Simulation summary

Within DFT (r2SCAN), La₂PbO₄ (Cmcm) is found to have a volume per atom of 17.9 A^3/atom.

Within PET-OMat-S (machine-learned potential), Cs2UO4 (Cmmm) is found to have a volume per atom of 27.5 A^3/atom.

Pt₃NiZr₄Ge₄ (Pm) was studied in DFT (PBEsol), where its volume per atom equals 16.4 A^3/atom.

Within MACE-MPA-0 (machine-learned potential), LiCaLuF6 (P3) (+0.8% uniaxial strain along [1-100]) is found to have a volume per atom of 11.6 A^3/atom.

Within r²SCAN+D4, C₆H₆N₂O₄Se (Cc) is found to have a volume per atom of 10.5 A^3/atom.

Within r²SCAN+D3(BJ)-ATM, C₁₄H₁₀N₄O₄ (P1̄) (at 1 GPa) is found to have a volume per atom of 9.5 A^3/atom. In experiments on C14H10N4O4 (P-1) at ambient pressure, the volume is 10.53 Å³/atom (298 K, diffraction).

Within DFT (r2SCAN), V₂KBr₆ (P3̄1m) (spins ferromagnetic) is found to have a volume per atom of 31.4 A^3/atom.

Within DFT (r2SCAN), TiB (Pnma) (-1.2% biaxial strain in the (010) plane) is found to have a volume per atom of 10.4 A^3/atom. Measurements on unstrained TiB (Pnma) find a volume of 10.67 Å³/atom (diffraction).

Ga4Al4P5As3 (P3m1) was studied in PET-OMat-S (machine-learned potential), where its volume per atom equals 21.9 A^3/atom.

Within DFT (r2SCAN), NiPd₃Fe₃Mn (Pmm2) (at 4 GPa) is found to have a volume per atom of 13.1 A^3/atom.

Within GFN1-xTB (tight binding), Nb₁₁Ta (Immm) (+1% biaxial strain in the (010) plane) is found to have a volume per atom of 19.0 A^3/atom.

Within optPBE-vdW, MnP-type palladium monogermanide (Pnma) is found to have a volume per atom of 16.8 A^3/atom. As measured, it has a volume of 15.75 Å³/atom (diffraction).

Mg₄SSe₂Te (I4̄2m) was studied in hybrid DFT (HSE06), where its volume per atom equals 26.9 A^3/atom.

Sn₄Cd₄Se₇Te (Pmm2) was studied in DFT (PBEsol), where its volume per atom equals 30.4 A^3/atom.

Within r²SCAN+rVV10, NiMnSeS (Pmm2) (-1% uniaxial strain along [010]) is found to have a volume per atom of 17.1 A^3/atom.

Sn₂Ba (P6/mmm) was studied in MACE-MPA-0 (machine-learned potential), where its volume per atom equals 36.9 A^3/atom. Experimentally, Sn2Ba (P-3m1) has a volume of 34.65 Å³/atom (293 K, diffraction).